Calculated properties

Crystal  Symmetry  Case  Functional  Remark  Result  lab value
Hf2 N3 Ti1  I4/mmm  interstitial phosphorus  r²SCAN  -  binding energy of one added P atom -5.22 eV; volume that one added P atom takes up 19.3 Å³; change of the cell's net moment with one P atom added 0.00 μB  -
In1 S3 Sb1  Pnma  neutral antimony vacancy, in the antimony-rich limit  r2SCAN+rVV10  -  formation energy 2.94 eV  -
Hg1 Mg1 S2  P-4m2  -  HSE  -  calculated band gap 2.12 eV  -
Ho1 In16 S48 Sc15  P1  -  HSE06+D3  -  density 3.89 g/cm³; energy above competing phases 53 meV/atom  -
Ba2Pd3In5  Ibam  interstitial Zn  r²SCAN  with the framework broken  binding energy of one added Zn atom -0.55 eV  -
BaAl2O4  P6322  -  G0W0 from r2SCAN  -  calculated band gap by G0W0 6.76 eV  BaAl2O4 (P63): optical gap = 6.5 eV (roughly, at 10 K, by ultraviolet excitation spectroscopy, on a powder)
Mg1 N5 Ti4  C2/m  -  r2SCAN+rVV10  -  bulk modulus 271 GPa  -
delafossite CuInO2  -  -  r²SCAN  -  magnetic moment 0.00 μB/atom  -